Calculated properties

compound & symmetry & case & functional & remark & result & observed \\
\hline
HfOs4Zn2Ge & P4/mmm & - & MACE-MPA-0 (machine-learned potential) & - & mean atomic volume 14.8 Å^3/atom & - \\
Co₃Al₃Ti₂ & R3̄m, #166 & - & EAM (force field) & - & lowest zone-centre optic mode frequency (negative when imaginary) 81.60 cm^-1 & - \\
PdGaSn & R3m & - & MS-PBEl & - & theoretical electronic band gap 0.00 eV & - \\
In₈CoSc₂ & P4/mmm, #123 & - & SG4 & without LO-TO splitting & highest phonon wavenumber at q = 0 (without LO–TO splitting) 217 cm^-1 & - \\
Zn₅SSe₃Te & R3m, #160 & - & PBEsol & - & mean density of states in a window of roughly ±0.2 eV centred on EF 0.191 states/eV per atom & - \\
AuBa₂P & R3m, #160 & - & PBEsol & - & K0 29 GPa & - \\
C10H9BrClNO2 & P21 & at 2 GPa & rVV10 & doubtful & mh* (harmonic average over directions) 3.081 m₀ & - \\
AlKSiO₄ & I4̄, #82 & (001)-plane biaxial strain: -0.5% & mBEEF & - & effective mass of electrons 0.54 m₀ & - \\
In₅P₂As₃ & I4̄m2, #119 & (110)-plane biaxial strain: -0.8% & r2SCAN & - & theoretical minimum vertical band gap 0.436 eV & In5P2As3 (alloy, F-43m): band gap = 0.79 eV (film, 77 K, photoluminescence) \\
TaRu2RhAl2 & P4mm & - & SG4 & - & theoretical electronic band gap 0.00 eV & - \\
Al₃MgBa & I4̄m2, #119 & - & HSE06 & - & heat of formation -0.24 eV per atom & - \\
NbZrF₆ & Fm3̄m, #225 & - & MS0 & - & mean atomic volume 17.9 Å^3/atom & - \\
V2WCr2 & R-3m & - & r2SCAN & - & mean density of states in a window of roughly ±0.2 eV centred on EF 0.556 states/eV per atom; Hill shear modulus 87.85 GPa; VRH Young's modulus 235.6 GPa; elastic constant C11 359.3 GPa; elastic constant C12 175.1 GPa; elastic constant C13 209.0 GPa & - \\
In₅P₃Sb₂ & Imm2, #44 & (001)-plane biaxial strain: +3% & PBEsol & - & ΔE vs. the undeformed cell 10.96 meV per atom; mean in-plane normal stress in the tension-positive convention 1.980 GPa & - \\
Hf2Sn2C3O & R-3m & at 15 GPa & LDA & - & theoretical electronic band gap 0.00 eV & - \\
Fe3Cu & Cmcm & - & PBEsol & - & mean atomic volume 11.2 Å^3/atom & - \\